Volume: theory against experiment

C10H8FNO2S (P-1)
- calculated, SevenNet-0+D3(BJ) (machine-learned potential): 10.33 Å³/atom
- calculated, HSE06+D3: 10.38 Å³/atom
- calculated, r2SCAN+D3(BJ): 10.17 Å³/atom
- lab: 10.51 Å³/atom (113 K, diffraction)

C18H16Cl2N4Pd (P-1)
- calculated, HSE06+D3: 10.62 Å³/atom
- calculated, rVV10: 10.28 Å³/atom
- calculated, PET-OMat-S+D3(BJ) (machine-learned potential): 10.5 Å³/atom
- lab: 10.83 Å³/atom (293 K, diffraction)
- lab: 10.46 Å³/atom (100 K, diffraction)

Th2S3 (Pnma)
- calculated, DFT-PBE: 23.33 Å³/atom
- calculated, DFT-PBEsol: 22.4 Å³/atom
- calculated, PET-OMat (a learned potential that was trained on PBE), at its own relaxed structure and not DFT's: 23.34 Å³/atom
- lab: 23.61 Å³/atom (diffraction)

Er2Ru2O7 (Fd-3m)
- calculated, DFT-r2SCAN: 11.64 Å³/atom
- lab: 11.73 Å³/atom (diffraction)

Cs2CdBr4 (Pnma)
- calculated, r2SCAN+rVV10: 39.29 Å³/atom
- calculated, DFT-r2SCAN: 41.79 Å³/atom
- lab: 40.60 Å³/atom (diffraction)

Sr2B5O9(OH)·H2O (P1)
- calculated, DFT-r2SCAN: 9.99 Å³/atom
- lab: 9.97 Å³/atom (296 K, diffraction)

breithauptite (NiSb) (P63/mmc)
- calculated, DFT (LDA): 16.56 Å³/atom
- calculated, DFT-PBEsol: 16.83 Å³/atom
- calculated, DFT-PBE: 17.64 Å³/atom
- lab: 17.28 Å³/atom (diffraction)
- lab: 17.22 Å³/atom (diffraction)

Na2C6O6S2Cl4·2H2O (P21/c)
- calculated, r2SCAN+rVV10: 12.97 Å³/atom
- lab: 13.32 Å³/atom (153 K, diffraction)

K5Li2PrF10 (Pnma)
- calculated, DFT-r2SCAN: 15.26 Å³/atom
- lab: 15.47 Å³/atom (295 K, diffraction)

C6H15N3OP2 (P-3)
- calculated, r2SCAN+rVV10: 8.65 Å³/atom
- lab: 9.28 Å³/atom (173 K, diffraction)

anti-bixbyite Mg3As2
- calculated, DFT-r2SCAN: 23.51 Å³/atom
- calculated, r2SCAN+rVV10: 23.44 Å³/atom
- calculated, r2SCANh: 23.53 Å³/atom
- lab: 23.43 Å³/atom (diffraction)

Th2Pd (I4/mcm)
- calculated, PET-OMat-S (machine-learned potential): 26.76 Å³/atom
- calculated, DFT-r2SCAN: 26.62 Å³/atom
- calculated, DFT-PBE: 26.75 Å³/atom
- lab: 26.55 Å³/atom (diffraction)